First-principles data

| Formula | Symmetry | System | Theory | Remark | Result | measured |
|---|---|---|---|---|---|---|
| GeNi2Sc | Fm-3m, no. 225 | - | DFT-r2SCAN | - | cell volume per atom 13.3 Å3/atom | - |
| CaO2 | Pa-3, no. 205 | - | DFT-HSE06 | - | net magnetic moment μ 0.00 μ_B/atom | - |
| AlO4W | Cmmm, no. 65 | - | r2SCAN+U | - | E_form -2.67 eV/atom | - |
| Ba2F34Mg11Sb2Tl2 | P-1, no. 2 | - | DFT-r2SCAN | - | bulk modulus B0 53 GPa | - |
| As2Te3 | P21/c | temperature: 300 | Boltzmann equation in r2SCAN+rVV10 | - | orientation-averaged phonon thermal conductivity at 300 K from r²SCAN Boltzmann transport calculations 1.14 W/m·K; minimum over directions of the lattice thermal conductivity κl at 300 K from r2SCAN Boltzmann transport 0.51 W/m·K; max-to-min anisotropy ratio of the phonon thermal conductivity at 300 K from r²SCAN BTE calculations 3.39; r2SCAN Boltzmann-equation mean phonon linewidth relative to frequency at 300 K 1.25 %; fraction of the phonon thermal conductivity carried by interband tunneling at 300 K (r2SCAN BTE) 5.79 % | As2Te3 (C2/m): thermal conductivity = 0.025 W/(cm K) (300 K, lattice part) |
| GeO3V | R-3, no. 148 | temperature: 300 | Boltzmann equation in r2SCAN+U | without scattering by spins | mean phonon thermal conductivity κph at 300 K calculated using r2SCAN with a Hubbard U correction 23.4 W/m·K; smallest principal value of the lattice thermal conductivity tensor at 300 K from the Boltzmann transport equation with r²SCAN+U 22.31 W/m·K; lattice thermal conductivity anisotropy κ_max/κ_min at 300 K (r2SCAN+U, BTE) 1.07 | - |
| NOF3 | Cc | - | r2SCAN+rVV10 | - | volumetric mass density 2.34 g/cm³; decomposition energy (negative if stable) -134 meV per atom; cohesive energy of the solid 2.64 eV/atom | - |
| La2CuSbSe5 | Pnma | - | r2SCAN+rVV10 | - | static dielectric constant ε0 37.6 | - |
| As4Sn11 | F-43m, no. 216 | - | DFT-HSE06 | - | computed energy band gap 0.23 eV | - |
| B33 NiZr | - | - | DFT-PBEsol | - | E_form -0.48 eV/atom | formation enthalpy = -0.503 eV/atom (powder, calorimetry) |
| MgZnTe2 | P3m1 | - | r2SCAN+rVV10 | - | net magnetic moment μ 0.00 μ_B/atom | - |
| Ge5Si4Sn | I-4, no. 82 | temperature: 300 | DFT-r2SCAN | - | largest principal value of the r2SCAN BTE lattice thermal conductivity tensor at 300 K 39.16 W/m·K; isotope-pure κph at T = 300 K, averaged over directions (BTE, r2SCAN) 46.23 W/m·K; four-phonon scattering rate of heat-carrying phonons normalized to their total rate at 300 K (Boltzmann equation, r2SCAN functional) 7.3 %; phonon MFP at 50% of cumulative κL at 300 K from the Boltzmann transport equation with r2SCAN 677.2 nm; a-axis lattice thermal conductivity at 300 K (r2SCAN, phonon BTE) 39.16 W/m·K; BTE-calculated b-direction phonon thermal conductivity κph at 300 K in r2SCAN 39.16 W/m·K | - |
| half-Heusler MnNiSb | - | - | DFT-r2SCAN | - | shear modulus 57 GPa; Young modulus 145 GPa | - |
| Cd2AuAlS4 | I-42m | - | r2SCAN, without spin-orbit coupling, over all directions | - | CBM effective mass 0.19 m₀ | - |
| Cu3GeNbO11Ta2 | C2/c, no. 15 | temperature: 400 | DFT-HSE06 | - | directionally averaged lattice thermal conductivity κL of the isotopically pure crystal at 400 K from the HSE06 phonon BTE 1.95 W/m·K; 4-phonon scattering normalised by total scattering for heat-transporting modes at 400 K (phonon Boltzmann equation, HSE06 hybrid DFT) 26.8 %; phonon mean-free-path at a normalised accumulated thermal conductivity of 0.5 at 400 K (Peierls–Boltzmann equation, HSE06) 5.4 nm | - |
| NdOPZn | R-3m, no. 166 | - | HSE06 with spin-orbit coupling where it matters, at 300 K | without spin-orbit coupling | n-type DOS effective mass md* at the HSE06 level 3.02 m₀ | - |